Simulation summary

A bromine atom occupying a selenium lattice site in MgZnSe$_{2}$ in R-3m (site fraction 1/26) was studied in DFT (r2SCAN) (remark: doubtful), where its substitution energy equals -0.3 eV. Within DFT (PBEsol), a neutral titanium vacancy defect (site 2 of 2) in Zr$_{3}$Ti$_{4}$N$_{7}$ in C2/m (42-atom host supercell) is found to have a mean outward shift of the defect site's first shell of neighbours of 0.110 Å and a largest shift of a host atom of 0.156 Å. Within DFT (PBEsol), Au substituting for Ru in RuNiSi4 in P4/mmm (1 in 4) is found to have a substitution energy of 1.2 eV. Within MACE-MPA-0+D3(BJ) (machine-learned potential), SbNbCl$_{8}$ in P2 is found to have a volume of 29 Å³/atom. Al$_{2}$NP in P3m1 was studied in DFT (PBEsol) (remark: doubtful), where its shear modulus (Hill average) equals 54.38 GPa, its Young's modulus (Hill average) equals 141.3 GPa, its elastic constant C11 equals 183.4 GPa, its elastic constant C12 equals 82.49 GPa, its elastic constant C13 equals 70.21 GPa and its elastic constant C33 equals 247.1 GPa. Within DFT (PBE), the (100) surface of SnSi2Ge3 in I-4m2 (4.1 Å film, hydrogen-capped) is found to have an ionization potential of 4.7 eV. A neutral arsenic vacancy defect in a sheet of boron arsenide (BAs) (32-atom host supercell) was studied in PBEsol+D3(BJ), where its net spin moment of the cell equals 1 μB and its largest spin moment on one atom equals 0.389 μB. A neutral silicon-on-germanium antisite (next to 4 Si) in Ge$_{3}$Si$_{3}$C$_{2}$ in R3m (32-atom host supercell, chemical potentials taken from the elemental phases) was studied in DFT (LDA) (remark: doubtful: it includes the strain energy of another functional's geometry), where its formation energy equals -0.2 eV. The (10-10) face of MoIr in R-3m (3.9 Å thin film) was studied in DFT (PBEsol), where its density of states within about 0.2 eV of the Fermi level equals 1.048 states/eV per atom. Within DFT (PBE), the (010) surface of GeSiN2O in Cm (4.5 Å film) is found to have an electron affinity of 5.7 eV. GaTeCl in Pnnm was studied in SCAN, where its hole mass (harmonic mean over directions) equals 0.360 m_e. The (001) surface of CdCl2 in Pnnm (3.9 Å film) was studied in DFT (LDA) (remark: doubtful: it includes the strain energy of another functional's geometry), where its surface energy equals 0.2 J/m2. Within DFT (PBE), the (10-10) surface of wurtzite InAs in P63mc (11.3 Å film) is found to have a surface energy of 0.4 J/m2. Experimentally, InAs (F-43m) has a surface energy of 0.43 J/m² (single crystal, (110) face, indentation). The (11-20) face of alpha-NaFeO2-type potassium bismuth sulfide (6.1 Å thin film) was studied in HSE06@PBE, where its computed band gap equals 1.4 eV. Experimentally, bulk KBiS2 (R-3m) has a band gap of 1.55 eV (powder, diffuse reflectance). A neutral oxygen vacancy defect in scheelite strontium tungstate (24-atom host supercell, chemical potentials taken from the elemental phases) was studied in DFT (PBE) (remark: doubtful: it includes the strain energy of another functional's geometry), where its formation energy equals 5.5 eV. The (0001) face of alpha-alumina (4.4 Å thin film) was studied in HSE06@PBE, where its electron affinity equals 1.9 eV. As measured, Al2O3 (phase not stated) has an electron affinity of 1.92 eV. LiRhB$_{2}$ in P-6m2 was studied in DFT (r2SCAN), where its lattice constant a equals 3.730 Å and its lattice constant c equals 3.218 Å. A neutral gallium-on-phosphorus antisite (next to 4 Al) in Ga$_{3}$Al$_{2}$P$_{2}$As$_{3}$ in R3m (30-atom host supercell, chemical potentials taken from the elemental phases) was studied in DFT (PBE), where its formation energy equals 3.1 eV. The (110) face of CoNiB in Fmmm (3.6 Å thin film) was studied in DFT (PBE), where its surface energy equals 2.4 J/m2. Within DFT (PBEsol), YInN$_{2}$ in P4/mmm is found to have a lattice constant a of 3.370 Å, a lattice constant c of 4.768 Å, a density of 7.107 g/cm³, a mean distance to the nearest neighbour of 2.383 Å and a shortest distance between two atoms of 2.383 Å. The (010) face of Pt$_{2}$AuAg in C2/m (5.6 Å thin film) was studied in WC, where its work function equals 4.9 eV. Within DFT (PBEsol), an arsenic atom occupying a silicon lattice site (site 4 of 9) in GeSi$_{9}$ in R3m (site fraction 1/27) (remark: doubtful: it includes the strain energy of another functional's geometry) is found to have a substitution energy of 0.5 eV. Within DFT (PBEsol), Ti$_{2}$GeO$_{6}$ in C2 (remark: doubtful: the cell and its end members may not have kept one structure) is found to have an energy of mixing from TiO2 and GeO2 in the P3221 structure of 2.981 meV/atom. A silver atom occupying a cadmium lattice site (3-fold site) in KCd$_{4}$P$_{3}$ in R-3m (6.25% Ag-doped, under -3% (0001) epitaxial strain) was studied in DFT (PBEsol) (remark: doubtful), where its net spin moment of the cell equals 0.420 μB and its largest spin moment on one atom equals 0.036 μB. The (010) face of HfVSi$_{4}$ in Amm2 (5.4 Å thin film) was studied in DFT (PBE), where its work function equals 4.6 eV. Within LAK, a neutral Hf vacancy in HfZr2CN2 in P3m1 (24-atom cell, from the pure elements) (remark: doubtful: it includes the strain energy of another functional's geometry) is found to have a formation energy of 4.4 eV. Sc$_{3}$Ga$_{2}$N$_{5}$ in C2/m was studied in DFT (PBE), where its computed band gap equals 0.9 eV. Within HSE06@PBE, the (110) face of rock salt lithium fluoride (4.3 Å thin film) is found to have an ionization potential of 8.6 eV. Measurements on LiF (Fm-3m) find an ionisation energy of 12.3 eV (approximate; called work function, vacuum level to valence band top). A gallium atom occupying an aluminum lattice site in RuCuAl$_{2}$ in P4/mmm (site fraction 1/16) was studied in PET-MAD-S 1.6 (machine-learned potential), where its substitution energy equals 0.7 eV. Within DFT (PBEsol), the (11-20) surface of HgZnS2 in P3m1 (5.9 Å film) is found to have a mean distance to the nearest neighbour of 2.323 Å, a distance between the film's outermost nuclei of 4.433 Å and a shortest distance between two atoms of 2.243 Å. Rb$_{2}$SnBr$_{3}$I$_{3}$ in Fmm2 was studied in PET-OMAD-S (machine-learned potential), where its volume equals 38 Å³/atom. ScCu$_{3}$In$_{2}$O$_{6}$ in C2/m was studied in DFT (PBEsol), where its shortest distance between two atoms equals 1.815 Å.